PdTe2 (Pa-3) by DFT (PBE) -> V/N 24.9 Å³ per atom [measured: PdTe2 (P-3m1): volume = 23.90 Å³/atom (113 K, diffraction)]
AlGaN2 (P3m1) by PET-OMat-S (machine-learned potential) -> V/N 11.2 Å³ per atom
Sr2ScNbO6 (Amm2), +3% biaxial strain in the (010) plane by DFT (PBEsol) -> V/N 13.8 Å³ per atom
chalcopyrite SnCdSb2 by DFT (PBEsol) -> V/N 34.3 Å³ per atom
rock-salt ZrN (Fm-3m) by vdW-DF-cx -> V/N 12.0 Å³ per atom [measured: volume = 11.99 Å³/atom (diffraction)]
SnZrBa2O6 (P4/mmm) by r2SCAN meta-GGA -> V/N 14.5 Å³ per atom
Co4Sr3BaF16 (Cm) by PBE+U -> V/N 14.7 Å³ per atom
Li4OS (P-43m) by DFT (PBEsol) -> V/N 17.0 Å³ per atom